Computed values

Calculations on Al$_{3}$Ti$_{2}$ (#83) with r²SCAN yield an atomic volume of 15.9 Å^3/atom.
Calculations on SrO$_{2}$ (#63) (-3% uniaxial deformation along [100]) with SevenNet-l3i5 (machine-learned potential) yield an atomic volume of 17.4 Å^3/atom. Measurements on unstrained SrO2 (I4/mmm) find a volume of 13.76 Å³/atom (diffraction).
Calculations on InNb$_{4}$C$_{2}$Se (#187) with r²SCAN yield an atomic volume of 15.3 Å^3/atom.
Calculations on In2Al3P5 (I-4m2) (at 2 GPa) with SCAN yield an atomic volume of 21.8 Å^3/atom.
With r²SCAN, we obtain for GaSbO$_{4}$ (#14) an atomic volume of 10.8 Å^3/atom.
Calculations on TiIr (Pmma) with PBEsol yield an atomic volume of 14.7 Å^3/atom. Measurements on TiIr (P4/mmm) find a volume of 15.21 Å³/atom (diffraction).
Calculations on ordered Cs1.5RbLi0.5Sb (#166) with r²SCAN yield an atomic volume of 44.3 Å^3/atom.
With optPBE-vdW, we obtain for Rh$_{10}$ScZr (#12) (-2.25% uniaxial deformation along [100]) an atomic volume of 15.0 Å^3/atom.
Calculations on CaNaAs (#216) with PBEsol yield an atomic volume of 27.1 Å^3/atom.
With r²SCAN, we obtain for Pb$_{3}$SnCl$_{8}$ (#8) an atomic volume of 29.8 Å^3/atom.
Calculations on ordered ZrTe$_{0.5}$S$_{0.5}$ (#26) with PBEsol yield an atomic volume of 21.6 Å^3/atom.
Calculations on NbO (Pm-3m) (+0.5% uniaxial strain along [111]) with HSE12s yield an atomic volume of 12.3 Å^3/atom. In experiments on unstrained NbO (Pm-3m), the volume is 12.44 Å³/atom (diffraction).
Calculations on ordered InPSTe$_{2.5}$Se$_{0.5}$ (#1) with PET-OMAD-S+D3(BJ) (machine-learned potential) yield an atomic volume of 27.6 Å^3/atom.
With optB88-vdW, we obtain for HfK$_{2}$Cl$_{4}$Br$_{2}$ (#87) an atomic volume of 28.7 Å^3/atom.
Calculations on AgCuIn2Te4 (I-42m) (-2% biaxial strain in the (001) plane) with PET-OMat-S (machine-learned potential) yield an atomic volume of 32.5 Å^3/atom.
With r²SCAN, we obtain for ordered Mg$_{0.5}$Zn$_{0.5}$S$_{0.5}$Se$_{0.5}$ (#186) (at a pressure of 4 GPa) an atomic volume of 21.5 Å^3/atom.
With revTPSS, we obtain for Al4P3As (P-4m2) (-1.6% uniaxial strain along [100]) an atomic volume of 21.0 Å^3/atom.
Calculations on ZnYSi (#109) with LDA yield an atomic volume of 18.5 Å^3/atom.
Calculations on SbSeCl (#11) with rVV10 yield an atomic volume of 28.9 Å^3/atom.
Calculations on Zr2TaRu6Zn3 (Cmmm) with PET-OMAD-S (machine-learned potential) yield an atomic volume of 14.7 Å^3/atom.
With optB88-vdW, we obtain for ordered Ti$_{0.75}$Hf$_{0.25}$ (#194) an atomic volume of 18.3 Å^3/atom.
Calculations on Ti3Zr3Au2 (R32) with r²SCAN yield an atomic volume of 18.7 Å^3/atom.
With r²SCAN, we obtain for NbTiBa$_{2}$O$_{6}$ (#225) an atomic volume of 13.3 Å^3/atom.
Calculations on Ga$_{2}$VTa (#38) (under biaxial strain of -0.8% in the (001) plane) with r²SCAN+SOC yield an atomic volume of 15.2 Å^3/atom.
With r²SCAN, we obtain for AgCd2AlO4 (I-42m) an atomic volume of 14.3 Å^3/atom.
Calculations on Cu3AsS4 (Pmn21) (+1% biaxial strain in the (100) plane) with PBEsol yield an atomic volume of 17.9 Å^3/atom. As measured, unstrained Cu3AsS4 (Pmn21) has a volume of 18.27 Å³/atom (diffraction).
Calculations on In$_{2}$V$_{6}$N (#225) with WC yield an atomic volume of 13.6 Å^3/atom.
With PBEsol, we obtain for Al$_{4}$GeO$_{8}$ (#12) (-1% uniaxial deformation along [100]) an atomic volume of 9.9 Å^3/atom.
Calculations on AgScS$_{2}$ (#164) with LDA yield an atomic volume of 17.7 Å^3/atom.
With PBEsol, we obtain for TlAgTe (#62) (under biaxial strain of +1.6% in the (001) plane) an atomic volume of 27.0 Å^3/atom. Experiment gives unstrained TlAgTe (Pnma) a volume of 27.44 Å³/atom (diffraction).
With SOGGA, we obtain for ordered Sr$_{0.5}$Ca$_{0.5}$ZnCl$_{4}$ (#82) an atomic volume of 23.5 Å^3/atom.
With r²SCAN+rVV10, we obtain for PbInNa$_{2}$ (#216) an atomic volume of 26.7 Å^3/atom.